How well do first-principles methods describe C4H5CoN9 (P21/c)?

Volume
- calculated, r2SCAN+rVV10: 10.27 Å³/atom
- lab: 10.83 Å³/atom (293 K, diffraction)